Formula & Space group & System & experimental value & Theory & Remark & Result \\
\hline
zinc-blende AlP & - & - & - & vdW-DF-cx & - & average volume per atom 21 Å3/atom \\
PtNi2Cu2Al5 & P3m1 & neutral aluminum on the copper site (Al_Cu) (next to 7 Al, 3 Cu and 1 Pt), 30 atoms/cell & - & LDA & - & DOS within ~0.4 eV of EF 0.279 states/eV per atom \\
GaAl2PSb2 & Cm & - & - & PBEsol+D3 & - & calculated band gap 0.8 eV \\
Hf3TiN4 & I4/mmm & - & - & PBE & - & DOS within ~0.4 eV of EF 0.376 states/eV per atom \\
BiSbSeTe2 & R3m & 2D sheet, 1 ML & - & PET-OMAD-S (machine-learned potential) & doubtful: it includes the strain energy of another functional's geometry & formation energy -0.2 eV atom⁻¹ \\
L10 AuCu & P4/mmm & (110) surface, 12.0 Å film & - & PBEsol & - & WF 4.9 eV \\
SnSSe & P3m1 & 2D sheet, 3-layer & - & LDA & doubtful & ionization potential (IP) 6.0 eV \\
TaNb3O8 & Cmmm & - & - & LDA & doubtful: it includes the strain energy of another functional's geometry & formation energy -3.0 eV atom⁻¹ \\
orthorhombic FeTe2 & - & (010) facet, 12.3 Å thick layer & - & PBEsol & doubtful & WF 4.8 eV \\
Li3Au & Fm-3m & - & - & PBEsol & - & DOS within ~0.4 eV of EF 0.332 states/eV per atom \\
Ba2FeTaO6 & P4/mmm & - & - & r2SCAN & - & highest spin moment of any atom 3.986 μ_B \\
HfPtS2Te2 & Pm & 2D sheet, 2-layer & - & PBE+D3(BJ) & - & DOS within ~0.2 eV of EF 0.247 states/eV per atom \\
Mg2CdHg3S6 & Cm & - & - & r2SCAN & - & formation energy -0.8 eV atom⁻¹ \\
SrZn2N2 & P-3m1 & (11-20) facet, 7.1 Å thick layer & - & PBE+D3 & doubtful: it includes the strain energy of another functional's geometry & surface energy γ 1.4 J/m^2 \\
AlHfN2F & P-6m2 & (11-20) facet, 6.6 Å thick layer & - & PBE0@PBE & - & calculated lowest direct bandgap 1.929 eV \\
Hg2Zn3S2Se3 & Cm & neutral mercury-site vacancy (V_Hg) (next to 1 S and 3 Se), 30 atoms/cell & - & PBEsol & doubtful & cell spin magnetic moment 0.193 μ_B; highest spin moment of any atom 0.023 μ_B \\
WC-type VN & P-6m2 & (11-20) surface, 6.8 Å film & VN (Fm-3m): work function = 3.56 eV & LDA & - & WF 4.5 eV \\
ZnSiN2 & P3m1 & (11-20) surface, 9.2 Å film & - & PBE & - & average nearest-neighbor distance 1.778 Å; height difference between the highest and lowest nuclei in the film 8.363 Å; shortest nearest-neighbor distance 1.648 Å \\
WMoN2 & P3m1 & (11-20) facet, 4.4 Å thick layer & - & PBEsol & - & WF 3.7 eV \\
Ti2NbN3 & Immm & (010) facet, 8.6 Å thick layer & - & PBEsol & doubtful: it includes the strain energy of another functional's geometry & surface energy γ 1.6 J/m^2 \\
CoFe & - & film, in (110) orientation,, film thickness ~10 Å & - & PBE & - & WF 4.9 eV \\
galena (PbS) & Fm-3m & - & a = 5.936 Å (galena), density = 7.6 g/cm³ (galena) & PBEsol & - & lattice constant a 5.904 Å; theoretical density 7.722 g/cm3; average nearest-neighbor distance 2.952 Å; shortest nearest-neighbor distance 2.952 Å \\
SrPbBa2Ti4O12 & I4/mmm & - & - & PBEsol & doubtful: the cell and its end members may not have kept one structure & energy of mixing ΔE_mix (reference states: SrBaTi2O6 and PbBaTi2O6, both in space group P4/mmm) -0.160 meV/atom \\
ZnAl2Se4 & I-4 & - & band gap = 3.52 eV (13 K, optical energy gap) & r2SCAN & - & calculated largest energy gap near the Fermi level 2.872 eV; calculated occupied-unoccupied gap 2.872 eV \\